First-principles data

Task: estimate the DFT-r2SCAN result for trigonal Cd2PCl (11-20) (P3m1) (thickness t = 8.6 Å).
Answer: E_vac − E_CBM 4.3 eV

Task: estimate the DFT-PBE result for beta-gallium(III) oxide (100) (C2/m) (thickness t = 11.9 Å).
Answer: E_vac − E_CBM 4.9 eV
When it is measured, the electron affinity is 4 eV (single crystal, (100) face, photoemission spectroscopy).